According to WC, C₃MoSi₂ (space group P3m1) has a formation energy from the elements of 0.1 eV per atom. At the rev-vdW-DF2 level, B₂NSb (space group P3̄m1) shows a formation energy from the elements of 1.5 eV per atom. At the LDA level, AgO₂P (space group P4mm) (remark: doubtful: it includes the strain energy of another functional's geometry) shows a formation energy from the elements of -0.8 eV per atom. According to LDA, Pb2BiTaO6 (space group Pmm2) (remark: doubtful: it includes the strain energy of another functional's geometry) has a formation energy from the elements of -1.9 eV per atom. At the PET-OMAD-S (machine-learned potential) level, Ge2BiSb3Se8 (space group C222) shows a formation energy from the elements of -0.2 eV per atom. According to PBE, IrO₈RuTa₂ (space group Cmmm) has a formation energy from the elements of -1.8 eV per atom. According to PET-OMat-S (machine-learned potential), Mg3ZnS4 (space group R-3m) has a formation energy from the elements of -1.2 eV per atom. According to PBEsol, Ag₃PS₃ (space group R3c) has a formation energy from the elements of -0.1 eV per atom. At the r2SCAN level, YCoAgB2 (space group I-4m2) (remark: doubtful: it includes the strain energy of another functional's geometry) shows a formation energy from the elements of -0.1 eV per atom. According to r2SCAN+rVV10, CGe₂O₆ (space group C222) has a formation energy from the elements of -1.4 eV per atom. At the vdW-DF-C09 level, As₂Ga₅P₃ (space group R3m) shows a formation energy from the elements of -0.3 eV per atom. At the PBEsol level, CdCuW2O8 (space group P2) shows a formation energy from the elements of -1.7 eV per atom. At the PBEsol level, Sr2SnTiO6 (space group P4/mmm) shows a formation energy from the elements of -2.8 eV per atom. According to MACE-MPA-0 (machine-learned potential), H₆KMgSc (space group P6̄m2) has a formation energy from the elements of -0.2 eV per atom. According to PET-MAD-S 1.6 (machine-learned potential), Al₃B₂N₆Sc (space group P3m1) has a formation energy from the elements of -1.1 eV per atom. At the PBE+D3 level, Ga₃InTe₄ (space group P3m1) (remark: doubtful: it includes the strain energy of another functional's geometry) shows a formation energy from the elements of -0.3 eV per atom. When CSi (F-43m) is measured, the formation enthalpy is -73.1 kJ/mol (give or take 0.033, at 298 K). According to PBE, 19H-CSi has a formation energy from the elements of -0.3 eV per atom. According to optB86b-vdW, AlN₂Sc (space group R3̄m) (remark: doubtful: it includes the strain energy of another functional's geometry) has a formation energy from the elements of -1.7 eV per atom. According to r2SCAN, CrO₁₂W₃ (space group Pmmm) (remark: doubtful: it includes the strain energy of another functional's geometry) has a formation energy from the elements of -1.9 eV per atom. According to PET-MAD-S 1.6 (machine-learned potential), AsInK₂ (space group P6₃/mmc) has a formation energy from the elements of -0.3 eV per atom. At the SevenNet-l3i5 (machine-learned potential) level, O₆RuSnSr₂ (space group I4/m) shows a formation energy from the elements of -2.0 eV per atom. According to LDA, Co₂Mn₃O₅ (space group R3̄m) (remark: doubtful: it includes the strain energy of another functional's geometry) has a formation energy from the elements of -1.1 eV per atom. At the PBE level, BMn₂Ta₄ (space group Fd3̄m) shows a formation energy from the elements of -0.2 eV per atom. According to PET-OMAD-S (machine-learned potential), Ga2AlAs3 (space group I-4m2) has a formation energy from the elements of -0.3 eV per atom.